{"formula": "GaScZnSe₃Te", "sg": "No. 1", "xc": "DFT (PBEsol)", "bulk modulus [GPa]": 29}
{"formula": "Ba3Cr2S6", "sg": "I4/mmm", "xc": "optB88-vdW", "density of states within about 0.4 eV of the Fermi level [states/eV per atom]": 0.320, "spin polarisation near the Fermi level [%]": 80.80, "largest spin moment on one atom [μB]": 2.807}
{"formula": "Ag₂BeSiS₄", "sg": "No. 82", "xc": "DFT (PBEsol)", "volume [Å³ per atom]": 18.5}
{"formula": "MgZnTe2", "sg": "I-42d", "case": "+1% biaxial strain in the (110) plane", "xc": "hybrid DFT (HSE06)", "lattice constant a [Å]": 6.330, "lattice constant c [Å]": 12.67, "density [g/cm³]": 4.513, "mean distance to the nearest neighbour [Å]": 2.707, "shortest distance from Zn to its first shell of neighbours [Å]": 2.677, "longest distance from Zn to its first shell of neighbours [Å]": 2.687}
{"formula": "Li₃Sb", "sg": "No. 71", "xc": "DFT (r2SCAN)", "calculated band gap [eV]": 1.11, "measured": "Li3Sb (α, Na3As type, P63/mmc): band gap = 1.0 eV (thermal gap, approximate)"}
{"formula": "NbBiBa₂O₆", "sg": "No. 148", "xc": "PET-OMat-S (machine-learned potential)", "volume [Å³ per atom]": 16.3}
{"formula": "CdHg2ZnTe4", "sg": "P-4m2", "xc": "GAM", "remark": "without LO-TO splitting", "highest zone-center phonon frequency [cm⁻¹]": 146}
{"formula": "FeVSb", "sg": "No. 194", "case": "+1.5% strain applied along the [11̄00] axis", "xc": "hybrid DFT (HSE06)", "density of states within about 0.2 eV of the Fermi level [states/eV per atom]": 0.446}
{"formula": "Zn₂Pb₄Se₅Te", "sg": "No. 164", "xc": "MACE-MPA-0 (machine-learned potential)", "bulk modulus [GPa]": 48}
{"formula": "CoPSe", "sg": "No. 198", "xc": "PBEsol+U", "mean electronic relative permittivity": 19.77, "long-wavelength refractive index (mean over directions)": 4.446, "birefringence (extraordinary less ordinary index)": 0.000}
{"formula": "Mg₆NPSb₂", "sg": "No. 225", "xc": "DFT (PBEsol)", "bulk modulus [GPa]": 67}
{"formula": "Zr₃WSi₃Ge", "sg": "No. 6", "xc": "HISS", "density of states within about 0.2 eV of the Fermi level [states/eV per atom]": 0.369}
{"formula": "Mo2SSe2Te", "sg": "P3m1", "case": "on the lattice of Hf2SSe2Te", "xc": "rVV10", "calculated band gap [eV]": 0.00}
{"formula": "MnCdS₂", "sg": "No. 25", "xc": "r2SCAN+rVV10", "remark": "not the ground state", "formation energy [eV per atom]": -0.97}
{"formula": "ordered Cu₅Sn₀.₅Ge₀.₅", "sg": "No. 12", "xc": "hybrid DFT (HSE06)", "formation energy [eV per atom]": -0.01}
{"formula": "Zn₃Pt₂Sc", "sg": "No. 191", "xc": "DFT (PBEsol)", "density [g/cm³]": 11.01, "mean distance to the nearest neighbour [Å]": 2.620, "lattice constant a [Å]": 5.072, "lattice constant c [Å]": 4.273, "mean distance from the Pt site to its 12 nearest neighbours [Å]": 2.759}
{"formula": "Sr2MnI6", "sg": "P-31m", "xc": "HLE17", "largest spin moment on one atom [μB]": 4.568}
{"formula": "In2SSe2", "sg": "Cm", "xc": "r2SCAN-L", "calculated band gap [eV]": 1.00}
{"formula": "fluorite-type In₂Pt", "xc": "SCAN+rVV10", "density of states within about 0.2 eV of the Fermi level [states/eV per atom]": 0.356, "mean Fermi velocity [10⁵ m/s]": 11.86}
{"formula": "tetragonal CsO₂", "xc": "PET-MAD-S 1.6 (machine-learned potential)", "volume [Å³ per atom]": 22.8, "measured": "volume = 24.55 Å³/atom (diffraction)"}
{"formula": "SnTlAlHgBr₄", "sg": "No. 8", "xc": "hybrid DFT (HSE06)", "calculated band gap [eV]": 0.82}
{"formula": "Pd₅RuGeSi₂", "sg": "No. 38", "xc": "MACE-MPA-0 (machine-learned potential)", "formation energy [eV per atom]": -0.54}
{"formula": "TiLaN₂", "sg": "No. 166", "xc": "DFT (PBEsol)", "elastic Debye temperature [K]": 579.7}
{"formula": "TiGeO₄", "sg": "No. 65", "case": "-1.5% strain applied along the [001] axis", "xc": "rigid-ion Morse (force field)", "volume [Å³ per atom]": 9.9}